How well do first-principles methods describe C4H12Mo5N2O16 (C2/c)?

### Volume
| source | value | notes |
|---|---|---|
| r2SCAN+U+rVV10 | 10.61 Å³/atom | calculated |
| measured | 10.93 Å³/atom | 293 K, diffraction |